LiNbF6 (R-3): theory against experiment

Lattice constant c. In the lab it is 13.586 Å (299 K, synchrotron powder XRD). Calculations give 13.57 Å with PBEsol and 13.74 Å with PBE.

Lattice constant a. Experiment gives 5.318 Å (299 K, synchrotron powder XRD). Calculations give 5.572 Å with PBE and 5.508 Å with PBEsol.